Simulation summary

According to r²SCAN, MgPd2Ga [Fm-3m, No. 225] (remark: without LO-TO splitting) has a top zone-centre optical mode of 284 1/cm. According to bond-order (force field), SC16 GaAs [Pa-3] (+0.75% biaxial strain in the (111) plane) (remark: without LO-TO splitting) has a top zone-centre optical mode of 316 1/cm. Experiment gives unstrained GaAs (F-43m) a highest zone-centre phonon of 268.2 cm⁻¹ (far-infrared ellipsometry). According to r²SCAN, Hf2N [R-3m, No. 166] (remark: without LO-TO splitting) has a top zone-centre optical mode of 548 1/cm. At the HSE06 level, delta-AuSn [P63/mmc, No. 194] (+3% uniaxial strain along [1-100], other dimensions held) (remark: without LO-TO splitting) shows a top zone-centre optical mode of 150 1/cm. According to PET-OMat-S (machine-learned potential), RuCuAl2 [Fm-3m] (remark: without LO-TO splitting) has a top zone-centre optical mode of 310 1/cm. At the r²SCAN level, CsKPb2O3 [C2, No. 5] (remark: without LO-TO splitting) shows a top zone-centre optical mode of 588 1/cm. At the PBEsol level, TiO2-II [Pbcn] (remark: without LO-TO splitting) shows a top zone-centre optical mode of 806 1/cm. In experiments on TiO2 (rutile, P42/mnm), the highest zone-centre phonon is 826 cm⁻¹ (Raman-active B2g mode). According to HSE06, ordered Mg0.5Cd0.25Zn0.25Se [I-42m, No. 121] (remark: without LO-TO splitting) has a top zone-centre optical mode of 291 1/cm. According to PBEsol, Co3MgC [Pm-3m, No. 221] (on the lattice of Co3ZnC) (remark: without LO-TO splitting) has a top zone-centre optical mode of 669 1/cm. At the PET-OMAD-S (machine-learned potential) level, ZrNbN2 [Pmmn] (remark: without LO-TO splitting) shows a top zone-centre optical mode of 560 1/cm. According to LDA, CaSnF6 [P312, No. 149] (at 4 GPa) (remark: without LO-TO splitting) has a top zone-centre optical mode of 614 1/cm. According to PBEsol, LaAuZnGa2 [I-4m2, No. 119] (remark: without LO-TO splitting) has a top zone-centre optical mode of 232 1/cm. According to PBEsol, Gd2Ru3Pt [R-3m, No. 166] (remark: without LO-TO splitting) has a top zone-centre optical mode of 256 1/cm. According to PET-OMat-S (machine-learned potential), Sn6STe5 [P-3m1, No. 164] (at 2 GPa) (remark: without LO-TO splitting) has a top zone-centre optical mode of 190 1/cm. At the PET-MAD-S 1.6 (machine-learned potential) level, Ta3In [P4/mmm, No. 123] (remark: without LO-TO splitting) shows a top zone-centre optical mode of 167 1/cm. At the LDA level, kesterite Cu2ZnSnSe4 (remark: without LO-TO splitting) shows a top zone-centre optical mode of 228 1/cm. When it is measured, the highest zone-centre phonon is 236 cm⁻¹ (powder, Raman).